First-principles data

- CoNi₃Si₈ [No. 47], Pt_Ni center (site 2 of 2), 1/6 substitution: GGA-PBE density of states within about 0.4 eV of the Fermi level 0.184 states/eV per atom
- Al₂CO [No. 187]: GGA-PBEsol volume 10.5 Å³/atom
- Be₄ReGa [No. 216], Cd_Ga center, 1/4 substitution: GGA-PBEsol lattice constant a 6.217 Å, mean distance from the doped site to its 16 nearest neighbours 2.650 Å
- (100)-oriented WRuO₄ surface [No. 113], 9.5 Å thin film: GGA-PBEsol mean distance to the nearest neighbour 1.888 Å, distance between the film's outermost nuclei 9.603 Å, shortest distance between two atoms 1.814 Å
- Cd2ZnCl6 [C2/m], sheet, 2 layers: PET-OMAD-S+D3(BJ) (machine-learned potential) cleavage energy 0.30 J/m2
- PbSnSTe [No. 160]: SevenNet-l3i5 (machine-learned potential) elastic constant C11 48.83 GPa, elastic constant C12 40.65 GPa, elastic constant C13 29.77 GPa, elastic constant C33 53.88 GPa, elastic constant C44 -2.07 GPa
- RuO₂ [No. 136], neutral Hᵢ center, 24-atom supercell: optB88-vdW density of states within about 0.4 eV of the Fermi level 0.581 states/eV per atom
- Y2PtZn [P4/mmm], (110) surface, 12.6 Å film: GGA-PBEsol density of states within about 0.2 eV of the Fermi level 0.688 states/eV per atom
- (001)-oriented WMoC surface [No. 14], 12.2 Å thin film: r²SCAN+rVV10 (remark: doubtful: it includes the strain energy of another functional's geometry) surface energy 3.51 J/m2
- HfZrTi₂O₈ [No. 3], neutral Hᵢ center, 36-atom supercell: PBEsol+U calculated widest gap near the Fermi level 3.000 eV, calculated gap between filled and empty levels 0.000 eV
- (110)-oriented ZB InP surface, 8.2 Å thin film: Vashishta (force field) surface energy 0.60 J/m2 [experiment: surface energy = 0.86 J/m² (single crystal, (110) face, indentation bend fracture)]
- güggenite (MgCu₂O₃), (100) surface plane, 8.1 Å thin film: revPBE+D3(BJ) ionization potential 4.41 eV
- NbW3Se3STe4 [Pm]: optB88-vdW (remark: doubtful) density of states within about 0.4 eV of the Fermi level 0.316 states/eV per atom
- (001)-oriented B1 PbSe surface, 9.4 Å thin film: HSE calculated band gap 1.30 eV [experiment: bulk PbSe (Fm-3m): band gap = 0.27 eV (powder, diffuse reflectance)]
- Cd4TeSe3 [P-43m]: HSE06@PBE calculated widest gap near the Fermi level 1.280 eV, calculated gap between filled and empty levels 1.280 eV
- (11-20)-oriented ε-Fe surface, 4.9 Å thin film: GGA-PBEsol (remark: doubtful) work function 4.59 eV [experiment: Fe (Im-3m): work function = 4.7 eV (approximate)]